DFT results

In the lab, ErVO4 (I41/amd) shows a volume of 13.17 Å³/atom (diffraction). ErVO4 [I41/amd] was studied in rVV10, where its volume equals 13.4 Å³/atom.